{"formula": "Al2ZnSiN4", "sg": "Pm", "xc": "hybrid DFT (HSE06)", "remark": "without LO-TO splitting", "highest Γ-point phonon frequency [cm^-1]": 967}
{"formula": "Ga2Al5P4Bi3", "sg": "R3m", "xc": "DFT-PBEsol", "remark": "without LO-TO splitting", "highest Γ-point phonon frequency [cm^-1]": 419}
{"formula": "AlBNAs", "sg": "Pmm2", "xc": "PET-MAD-S 1.6 (machine-learned potential)", "remark": "without LO-TO splitting", "highest Γ-point phonon frequency [cm^-1]": 759}
{"formula": "CoNbGe", "sg": "P4/nmm", "xc": "MACE-MPA-0 (machine-learned potential)", "remark": "without LO-TO splitting", "highest Γ-point phonon frequency [cm^-1]": 276}
{"formula": "Cd2Ge2AsP3", "sg": "C2", "case": "+2% strain along the [100] axis, no transverse cell relaxation", "xc": "DFT-PBEsol", "remark": "without LO-TO splitting", "highest Γ-point phonon frequency [cm^-1]": 355}
{"formula": "wurtzite gallium arsenide", "sg": "P63mc", "case": "biaxially strained by +3% in the (11-20) plane, cell otherwise fixed", "observed": "GaAs (P63mc): highest zone-centre phonon 267 cm⁻¹ (nanostructure, Raman scattering at room temperature)", "xc": "Tersoff (force field)", "remark": "without LO-TO splitting", "highest Γ-point phonon frequency [cm^-1]": 324}
{"formula": "ZrHfRu2", "sg": "P4/mmm", "xc": "DFT-PBEsol", "remark": "without LO-TO splitting", "highest Γ-point phonon frequency [cm^-1]": 252}
{"formula": "Cs2RbTeH", "sg": "P4/mmm", "xc": "MACE-MPA-0 (machine-learned potential)", "remark": "without LO-TO splitting", "highest Γ-point phonon frequency [cm^-1]": 628}
{"formula": "SnGe7", "sg": "R3", "observed": "Ge0.875Sn0.125 (alloy, diamond cubic, biaxially strained, Fd-3m): highest zone-centre phonon 291.1 cm⁻¹ (film, 300 K, Raman spectroscopy)", "xc": "DFT-PBEsol", "remark": "without LO-TO splitting", "highest Γ-point phonon frequency [cm^-1]": 255}
{"formula": "MgV2O6 (magnesium metavanadate)", "sg": "C2/m", "case": "pressurized to 4 GPa", "observed": "MgV2O6 (C2/m) at ambient pressure: highest zone-centre phonon 925 cm⁻¹ (powder, Raman)", "xc": "DFT (r2SCAN)", "remark": "without LO-TO splitting", "highest Γ-point phonon frequency [cm^-1]": 951}
{"formula": "CoLuPO", "sg": "P4/nmm", "case": "biaxially strained by +1.5% in the (001) plane, cell otherwise fixed", "xc": "DFT (r2SCAN)", "remark": "without LO-TO splitting", "highest Γ-point phonon frequency [cm^-1]": 550}
{"formula": "AuFe4Hf", "sg": "F-43m", "xc": "MACE-MPA-0 (machine-learned potential)", "remark": "without LO-TO splitting", "highest Γ-point phonon frequency [cm^-1]": 224}
{"formula": "Bi4O7", "sg": "P-1", "case": "+2% biaxial strain in the (001) plane", "xc": "DFT (r2SCAN)", "remark": "without LO-TO splitting", "highest Γ-point phonon frequency [cm^-1]": 650}
{"formula": "InY2La", "sg": "P4/mmm", "xc": "HSE12s", "remark": "without LO-TO splitting", "highest Γ-point phonon frequency [cm^-1]": 139}
{"formula": "ScSb2Se2S2Br", "sg": "C2/m", "case": "+2% uniaxial strain along [010], other dimensions held", "xc": "r2SCAN+D3(BJ)", "remark": "without LO-TO splitting", "highest Γ-point phonon frequency [cm^-1]": 291}
{"formula": "SnHfSSe3", "sg": "Cm", "xc": "DFT (LDA)", "remark": "without LO-TO splitting", "highest Γ-point phonon frequency [cm^-1]": 295}